Calculated properties

formula	space group	method	remark	result	experimental value
ZnIn2Se4	Aem2	SevenNet-0+D3(BJ) (machine-learned potential)	-	cell volume per atom 26.8 Å³ per atom	ZnIn2Se4 (I-4): volume 26.60 Å³/atom (diffraction)
tetragonal YRu₄Al₈	I4/mmm	LDA	-	electronic density of states near the Fermi level (within about 0.4 eV) 0.713 states/eV per atom	-
hexagonal MgCdAsCl	P6̄m2	PW91	without LO-TO splitting	maximum zone-center phonon frequency (no LO-TO splitting) 223 cm⁻¹	-
orthorhombic PdSb₄	Ccce	rev-vdW-DF2	-	cell volume per atom 25.2 Å³ per atom	-